First-principles data

r²SCAN run on O5RbTaTi in #62 finished: mass density = 5.59 g/cm^3, formation energy with respect to competing phases = -11 meV atom⁻¹, cohesion energy = 6.51 eV per atom
r²SCAN run on Nb3Ru4Zn in #123, (312) face finished: specific surface energy = 2.52 J/m²
r²SCAN run on Mo8Ga41 in R-3 finished: bulk modulus K = 102 GPa
GW (G₀W₀@r2SCAN) run on HfO4Zn2 in #12, start: r²SCAN finished: calculated band gap = 5.12 eV
r2SCAN+rVV10 run on GePt3Y in #99 finished: heat of formation = -0.96 eV per atom
r²SCAN run on La5O12TaTh in #1, non-spin-polarized finished: calculated band gap = 4.40 eV
a hybrid's calculation of manganese's light (HSE06 ΔSCF on r2SCAN+U's structure, scaled to measurement) run on CaO finished: Mn²⁺ photoluminescence (PL) energy = 2.101 eV
r²SCAN run on Tb3InC in Pm-3m, (210) surface finished: specific surface energy = 1.49 J/m²
r2SCAN+rVV10 run on CuTe4Y5 in #87, (110) face finished: work function = 3.44 eV
r²SCAN run on CuGe4Zr2 in #63 finished: heat of formation = -0.56 eV per atom
r2SCAN+D4 run on NbTaTe4 in #1 finished: mass density = 8.05 g/cm^3, formation energy with respect to competing phases = 10 meV atom⁻¹, DOS at the Fermi level = 0.37 per eV per atom
r²SCAN run on Co6GeMn5 in #71 finished: spin polarization of the current (negative for minority spin) = 100 %, ωp,min over all directions = 2.50 eV, free-carrier plasma frequency along the direction where it is highest = 2.88 eV, resistivity–mean free path product = 18.8 10⁻¹⁶ Ω m², ρλ figure of merit along the optimum axis = 17.5 10⁻¹⁶ Ω m², highest ρλ among the transport axes = 21.4 10⁻¹⁶ Ω m²